Cs2TlBiF6 (Fm-3m); HSE06; calculated minimum direct band gap 3.76 eV
K2Cu2GeS4 (P2/c); HSE06; calculated minimum direct band gap 2.73 eV; ρ 3.40 g/cm³; energy relative to competing phases 3 meV atom⁻¹
YHCl2 (P63/mmc); HSE06; calculated minimum direct band gap 5.37 eV
Ba2LaBiO6 (R-3); HSE06; calculated minimum direct band gap 3.80 eV [measured: Ba2LaBiO6 (monoclinic double perovskite, C2/m): optical gap = 1.77 eV (powder, diffuse reflectance)]
ThGeO4 (thorium germanate) (P6222); r²SCAN; calculated minimum direct band gap 5.06 eV
Cu2MoS4 (I-42m); PBE; calculated minimum direct band gap 1.54 eV
Ba3Am2O5Te (Pmmm); r²SCAN; calculated minimum direct band gap 0.38 eV
BeBr2 (Ibam); HSE06; calculated minimum direct band gap 6.65 eV
LiBrO4 (I-4); r²SCAN; calculated minimum direct band gap 4.84 eV
ReCl4 (P2/m); r²SCAN+rVV10; calculated minimum direct band gap 0.89 eV
LiZnVF7 (P-1); r²SCAN+U; calculated minimum direct band gap 1.45 eV
KSrCl3 (R-3); HSE06; calculated minimum direct band gap 6.73 eV
Ca2CuFeN2 (P42/mcm); HSE06; calculated minimum direct band gap 0.28 eV; ρ 4.02 g/cm³
cubic K2SiF6 (Fm-3m); r²SCAN0; calculated minimum direct band gap 11.36 eV; ρ 2.85 g/cm³; energy relative to competing phases -75 meV atom⁻¹ [measured: optical gap = 9.6 eV (powder, 7.3 K, exciton peak in synchrotron VUV luminescence excitation spectrum), density = 2.665 g/cm³ (cubic, 290 K)]
CdS2O7 (cadmium disulfate) (P21/c); r²SCAN; calculated minimum direct band gap 5.07 eV
RbBe2F5 (P321); HSE06; calculated minimum direct band gap 9.53 eV